{"formula": "Sr2STe", "sg": "R-3m, #166", "xc": "MACE-MPA-0 (machine-learned potential)", "atomic volume [Å^3/atom]": 32.6}
{"formula": "InAl6P7", "sg": "Imm2", "xc": "PBEsol", "atomic volume [Å^3/atom]": 21.1}
{"formula": "Mg4ZnGa", "sg": "I422", "xc": "AM05", "atomic volume [Å^3/atom]": 19.8}
{"formula": "ZnSiN2", "sg": "P3m1, #156", "xc": "MACE-MPA-0 (machine-learned potential)", "atomic volume [Å^3/atom]": 10.9}
{"formula": "CdZn2SeTe2", "sg": "I-4m2, #119", "xc": "PET-OMAD-S (machine-learned potential)", "atomic volume [Å^3/atom]": 27.9}
{"formula": "Zn5SnSi", "sg": "P4/mmm, #123", "xc": "HISS", "atomic volume [Å^3/atom]": 17.7}
{"formula": "CuBiTiS4", "sg": "Imma", "xc": "r2SCAN+rVV10", "atomic volume [Å^3/atom]": 20.6}
{"formula": "Ni6Cu2C", "sg": "Fm-3m, #225", "xc": "HSEsol", "atomic volume [Å^3/atom]": 10.0}
{"formula": "Nb2C", "sg": "P42/mnm", "xc": "SCAN", "atomic volume [Å^3/atom]": 14.4}
{"formula": "LaInO3", "sg": "R-3c, #167", "xc": "r2SCAN+D4", "atomic volume [Å^3/atom]": 14.0, "measured": "LaInO3 (Pnma): volume 13.97 Å³/atom (295 K, diffraction)"}
{"formula": "SrIrGe2", "sg": "R-3m", "case": "+1.5% biaxial strain in the (0001) plane", "xc": "PBEsol", "atomic volume [Å^3/atom]": 21.0}
{"formula": "Os6AlSi", "sg": "P4/mmm, #123", "xc": "MS-PBEl", "atomic volume [Å^3/atom]": 13.8}
{"formula": "CaPbF6", "sg": "R-3", "xc": "SevenNet-0 (machine-learned potential)", "remark": "doubtful: it relaxed to a cell whose proportions differ from the given one's by over 8%", "atomic volume [Å^3/atom]": 19.2}
{"formula": "V4MoAl", "sg": "P4/mmm, #123", "xc": "MACE-MPA-0 (machine-learned potential)", "atomic volume [Å^3/atom]": 14.0}
{"formula": "Ba2CaAl2As4", "sg": "C2/m, #12", "xc": "r2SCAN+D3(BJ)-ATM", "atomic volume [Å^3/atom]": 26.7}
{"formula": "MoIr2Cu", "sg": "P4/mmm, #123", "xc": "PET-OMat-S (machine-learned potential)", "atomic volume [Å^3/atom]": 14.2}
{"formula": "HfZrTiTe6", "sg": "P3m1", "xc": "optB88-vdW", "atomic volume [Å^3/atom]": 30.6}
{"formula": "HfRuIrAl", "sg": "F-43m, #216", "xc": "HSEsol", "atomic volume [Å^3/atom]": 14.8}
{"formula": "MgLaAg2Al", "sg": "I-4m2, #119", "xc": "HSEsol", "atomic volume [Å^3/atom]": 22.2}
{"formula": "SnSiO4", "sg": "I-4, #82", "case": "+4.5% (001) biaxial strain", "xc": "HSE06", "atomic volume [Å^3/atom]": 19.4}
{"formula": "B2 PdCu", "xc": "r2SCAN", "atomic volume [Å^3/atom]": 13.2, "measured": "volume 13.34 Å³/atom (diffraction)"}
{"formula": "Ti6AgGa", "sg": "P-6m2", "xc": "r2SCAN+SOC", "atomic volume [Å^3/atom]": 16.6}
{"formula": "Cu3Ni3Sn2", "sg": "Fmmm, #69", "case": "+3% (100) biaxial strain", "xc": "PBEsol", "atomic volume [Å^3/atom]": 13.2}
{"formula": "IrSb2", "sg": "Fm-3m, #225", "xc": "MACE-MPA-0 (machine-learned potential)", "atomic volume [Å^3/atom]": 22.7}
{"formula": "ScCu2Ga4", "sg": "R-3m, #166", "xc": "HSE06", "atomic volume [Å^3/atom]": 16.1}
{"formula": "NbIr2Cu", "sg": "I4/mmm", "xc": "LDA", "atomic volume [Å^3/atom]": 14.1}
{"formula": "LuNbO4", "sg": "Cmc21, #36", "xc": "LDA", "atomic volume [Å^3/atom]": 12.8}
{"formula": "ScRhPt2", "sg": "P4/mmm, #123", "case": "uniaxial strain ε = -2% along [100]", "xc": "PBEsol", "atomic volume [Å^3/atom]": 15.0}
{"formula": "ZrIr2In", "sg": "Pmmm", "xc": "HSE06", "atomic volume [Å^3/atom]": 17.1}
{"formula": "K2LiAlH6", "sg": "Fm-3m, #225", "case": "3 GPa", "xc": "PET-OMat-S (machine-learned potential)", "atomic volume [Å^3/atom]": 11.0}
{"formula": "LaCuAl2Ga", "sg": "I4mm, #107", "case": "+1.5% (001) biaxial strain", "xc": "PBEsol", "atomic volume [Å^3/atom]": 19.1}
{"formula": "In2Br4ICl", "sg": "Cm, #8", "xc": "MACE-MPA-0+D3(BJ) (machine-learned potential)", "atomic volume [Å^3/atom]": 32.0}